First-principles data

* monoclinic BaGa2Mg2N4 (space group Cm): r²SCAN mean atomic volume 13 Å³/atom
* monoclinic FeGaLa2O6 (space group P21/c): r²SCAN+U mean atomic volume 12 Å³/atom
* cubic ordered Mg0.75Hg0.25S (space group P-43m): r²SCAN mean atomic volume 23 Å³/atom
* monoclinic BBaLaS4 (space group P21/m): r²SCAN mean atomic volume 23 Å³/atom
* monoclinic Ca3P4Si2 (space group P21/c): r²SCAN mean atomic volume 22 Å³/atom
* alpha-quartz BeF2: r²SCAN mean atomic volume 11 Å³/atom [expt.: volume = 11.21 Å³/atom (100 K, diffraction)]
* tetragonal Cl2Mn3O8Sr4 (space group I4/mmm): r²SCAN+U+rVV10 mean atomic volume 14 Å³/atom [expt.: volume = 14.16 Å³/atom (diffraction)]
* trigonal BaCu2S4Sn (space group P3121): r²SCAN mean atomic volume 23 Å³/atom
* Li3FeN2 (space group Ibam): r²SCAN mean atomic volume 9 Å³/atom
* orthorhombic LiMgO4V (space group Cmcm): r²SCAN mean atomic volume 11 Å³/atom [expt.: volume = 10.80 Å³/atom (293 K, diffraction)]
* orthorhombic Au2BaS4Sn (space group C2221): r²SCAN+rVV10 mean atomic volume 25 Å³/atom
* monoclinic Lu2O7Ti2 (space group C2/m): r²SCAN mean atomic volume 14 Å³/atom
* tetragonal GeIn4S3 (space group I4/mmm): r²SCAN mean atomic volume 22 Å³/atom
* B3AsO6 (space group C2): r²SCAN mean atomic volume 11 Å³/atom
* cubic Ba2MgO6Se (space group Fm-3m): r²SCAN mean atomic volume 13 Å³/atom
* filled skutterudite CeOs4P12: r²SCAN mean atomic volume 16 Å³/atom